First-principles data

rock-salt CsCl (space group Fm-3m), S substituting for Cl, 1 in 16 by r2SCAN → theoretical largest spacing between adjacent energy levels near the Fermi level 4.019 eV, theoretical energy gap between occupied and unoccupied states 0.000 eV; vs lab value: undoped CsCl (Pm-3m): band gap = 8.1 eV
Hf₂ZrS₄Te₂, neutral Zr on the Hf site in a sheet, 36-atom cell by HSE06@PBE → theoretical largest spacing between adjacent energy levels near the Fermi level 1.365 eV, theoretical energy gap between occupied and unoccupied states 1.365 eV
HfSSe (space group P2/m), neutral Hf interstitial, 24-atom cell by LDA → theoretical largest spacing between adjacent energy levels near the Fermi level 0.239 eV, theoretical energy gap between occupied and unoccupied states 0.000 eV
trigonal MgZn₃S₄ (space group P3m1), neutral S vacancy (site 1 of 4), 32-atom cell by HSE06@PBE → theoretical largest spacing between adjacent energy levels near the Fermi level 2.381 eV, theoretical energy gap between occupied and unoccupied states 2.381 eV; vs lab value: Zn0.75Mg0.25S (alloy, P63mc): band gap = 3.95 eV (film, 300 K, optical transmission)
monoclinic GeSi₃O₈ (space group C2), neutral Si vacancy (site 2 of 2), 24-atom cell by PBE0@PBE (remark: doubtful) → theoretical largest spacing between adjacent energy levels near the Fermi level 3.180 eV
tetragonal Li₂PdH₄ (space group I4/mmm), neutral H vacancy, 28-atom cell by revTPSS → theoretical largest spacing between adjacent energy levels near the Fermi level 1.000 eV, theoretical energy gap between occupied and unoccupied states 0.000 eV
triclinic Na₅H₇Se₄O₁₈ (space group P1̄), S on the O site (site 9 of 9), 1 in 18 by LDA → theoretical largest spacing between adjacent energy levels near the Fermi level 2.576 eV, theoretical energy gap between occupied and unoccupied states 2.576 eV
trigonal Ga₄TeSe₃ (space group P3m1), neutral Te on the Se site (site 3 of 3), 32-atom cell by HSE06@PBE → theoretical largest spacing between adjacent energy levels near the Fermi level 1.150 eV, theoretical energy gap between occupied and unoccupied states 1.150 eV
rhombohedral KO₃Br (space group R3m), neutral Br self-interstitial, 45-atom cell by LDA → theoretical largest spacing between adjacent energy levels near the Fermi level 2.863 eV, theoretical energy gap between occupied and unoccupied states 0.568 eV
orthorhombic CdZnO₂ (space group Pmn2₁) by HSE06 → theoretical largest spacing between adjacent energy levels near the Fermi level 1.620 eV, theoretical energy gap between occupied and unoccupied states 1.620 eV
orthorhombic Hf₃ZrO₈ (space group Pmm2), N on the O site (site 2 of 6), 1 in 16 by AM05 → theoretical largest spacing between adjacent energy levels near the Fermi level 3.035 eV, theoretical energy gap between occupied and unoccupied states 0.135 eV
trigonal MgCdZnO₃ (space group P3m1), neutral Cd on the Zn site, 24-atom cell by PBE+D3(BJ) → theoretical largest spacing between adjacent energy levels near the Fermi level 0.896 eV, theoretical energy gap between occupied and unoccupied states 0.896 eV
rhombohedral ScInAl₂O₆ (space group R3), neutral Al vacancy (site 1 of 2), 40-atom cell by PBEsol → theoretical largest spacing between adjacent energy levels near the Fermi level 3.674 eV, theoretical energy gap between occupied and unoccupied states 0.000 eV
monoclinic Sn₃GeSi₂N₈ (space group Pm) by revPBE+D3(BJ) → theoretical largest spacing between adjacent energy levels near the Fermi level 1.230 eV, theoretical energy gap between occupied and unoccupied states 1.230 eV
rhombohedral PbZnS₂ (space group R3m), As on the S site (3-fold site), 1 in 14 by rev-vdW-DF2 → theoretical largest spacing between adjacent energy levels near the Fermi level 0.426 eV, theoretical energy gap between occupied and unoccupied states 0.000 eV
β-indium(II) selenide by HSEsol → theoretical largest spacing between adjacent energy levels near the Fermi level 1.095 eV, theoretical energy gap between occupied and unoccupied states 1.095 eV; vs lab value: band gap = 1.34 eV (12 K, photoluminescence)
rhombohedral Li₂TaNbO₆ (space group R3) by WC → theoretical largest spacing between adjacent energy levels near the Fermi level 3.507 eV, theoretical energy gap between occupied and unoccupied states 3.507 eV
trigonal InGa₃Se₂S₂ (space group P3m1), neutral Se on the S site (next to 3 In), 32-atom cell by PBE+D3(BJ) → theoretical largest spacing between adjacent energy levels near the Fermi level 0.915 eV, theoretical energy gap between occupied and unoccupied states 0.915 eV
monoclinic GaAl₄P₅ (space group Cm), neutral P vacancy (site 2 of 5), 30-atom cell by PBE+D3(BJ) → theoretical largest spacing between adjacent energy levels near the Fermi level 0.929 eV, theoretical energy gap between occupied and unoccupied states 0.000 eV
MgFe2O4 (space group I41/amd), neutral Mg-on-Fe antisite, 28-atom cell by HSE03 → theoretical largest spacing between adjacent energy levels near the Fermi level 0.836 eV, theoretical energy gap between occupied and unoccupied states 0.509 eV, total spin moment m_s of the cell 6 Bohr magnetons, largest single-site spin moment (m_max) 4.217 Bohr magnetons
InGaAl2N4 (space group Pm), Ge substituting for Al (site 2 of 2), 12.5% Ge by r²SCAN+D3(BJ) → theoretical largest spacing between adjacent energy levels near the Fermi level 2.062 eV, theoretical energy gap between occupied and unoccupied states 0.000 eV
SrCa2F6 (space group I4/mmm) by HSEsol → theoretical largest spacing between adjacent energy levels near the Fermi level 9.023 eV, theoretical energy gap between occupied and unoccupied states 9.023 eV
orthorhombic BaPbZr₂O₆ (space group Amm2) by PBEsol → theoretical largest spacing between adjacent energy levels near the Fermi level 3.428 eV, theoretical energy gap between occupied and unoccupied states 3.428 eV
BiSbTe₃, Sn on the Sb site in a sheet, 1 in 4 by PBEsol (remark: doubtful: the moment doesn't fit the electron count, so bands are partly filled on this k-mesh) → theoretical largest spacing between adjacent energy levels near the Fermi level 0.463 eV, theoretical energy gap between occupied and unoccupied states 0.000 eV